Measurements on Ca2Sb (I4mm) find a volume of 30.04 Å³/atom (diffraction). With DFT (PBEsol), we obtain for calcium antimonide (Ca2Sb) [I4/mmm, No. 139] a volume of 30.6 Å³/atom.
Calculations on L12 PtPd3 [Pm-3m, No. 221] with SevenNet-0 (machine-learned potential) yield a volume of 15.5 Å³/atom.
Calculations on the Zr-V-Zn compound Zr2VZn3 [R-3m, No. 166] with DFT (PBE) yield a volume of 17.0 Å³/atom.
Calculations on Hf2ZrSiO8 [Pmmm, No. 47] with DFT (r2SCAN) yield a volume of 11.5 Å³/atom.
Experiment gives Ti2O3 (R-3c) a volume of 10.53 Å³/atom (diffraction). With DFT (r2SCAN), we obtain for α-titanium(III) oxide a volume of 10.3 Å³/atom.
Calculations on calcium gallium tantalum oxide (Ca2GaTaO6) [I4/m, No. 87] with SevenNet-0 (machine-learned potential) yield a volume of 11.9 Å³/atom.
With DFT (PBE), we obtain for O3-sodium cobalt oxide [R-3m, No. 166] a volume of 9.7 Å³/atom.
With DFT (PBEsol), we obtain for Al3NPSb [Cm, No. 8] a volume of 18.4 Å³/atom.